Q: What does GGA-PBE give for bcc scandium?
A: The density of states within about 0.2 eV of the Fermi energy is 2.566 states/eV per atom, the average electron speed at the Fermi level is 2.252 10⁵ m/s, the Hill-averaged shear modulus GH is 10.54 GPa, the aggregate Young's modulus Y (VRH) is 29.68 GPa, the single-crystal elastic constant C11 is 54.50 GPa and the single-crystal elastic constant C12 is 53.16 GPa.
Experimentally, Sc (P63/mmc) has a shear modulus of 29 GPa (polycrystal, 296 K) and a Young's modulus of 74.4 GPa (CRC handbook value).

Task: estimate the r²SCAN result for rhodium monogermanide [Pm-3m, No. 221].
Answer: density of states within about 0.2 eV of the Fermi energy 1.111 states/eV per atom and average electron speed at the Fermi level 3.651 10⁵ m/s